Calculated properties

Formula & Symmetry & Case & Method & Remark & Result & experimental value \\
\hline
Si6GeC5 & P31m & +2% biaxial strain in the (0001) plane & GGA-PBE & doubtful & E$_{strain}$ 12.42 meV per atom & - \\
LuTaO4 & P2/c & - & PET-MAD-S 1.6 (machine-learned potential) & doubtful: this method may have relaxed the cell to another structure than the given one & volume per atom 11.8 Å3/atom & volume 11.92 Å³/atom (diffraction) \\
AuAl & Cmmm & - & r²SCAN & - & volume per atom 16.9 Å3/atom & - \\
ScInAlN$_{3}$ & I4mm & - & DFT-LDA & - & m$_{e}$* 0.28 m_e & - \\